Computed values

optB86b-vdW gives Sc substituting for Ag in chalcopyrite AgAlS2 [I-42d] (1 in 8) (remark: doubtful: the moment doesn't fit the electron count, so bands are partly filled on this k-mesh) a calculated largest energy gap near the Fermi level of 1.893 eV and a calculated gap between the highest occupied and lowest unoccupied levels of 0.000 eV. When undoped AgAlS2 (I-42d) is measured, the band gap is 3.13 eV (single crystal, room-temperature gap). PBEsol gives the (10-10) surface of CaY$_2$Cu$_6$ [P6/mmm] (6.3 Å thick) (remark: doubtful) a DOS within ~0.2 eV of E$_F$ of 0.742 states/eV per atom. HSE06 gives a neutral Sn-site vacancy (V$_{Sn}$) (next to 4 Ge) in ordered Sn$_{0.4}$Ge$_{0.3}$Si$_{0.3}$ [Cm] (relative to the pure elements, supercell of 30 atoms) (remark: doubtful: it includes the strain energy of another functional's geometry) a defect formation energy of 0.6 eV. HISS gives Si at the Ge position (Si$_{Ge}$) in Mn$_3$Cu$_4$Ge$_2$ [P-62m] (1/6 substitution) a DOS within ~0.4 eV of E$_F$ of 0.242 states/eV per atom, a spin polarization ratio near the Fermi energy of -20.63 %, a net μ$_{spin}$ per cell of 34.36 μ_B and a maximum local spin moment of 4.076 μ_B.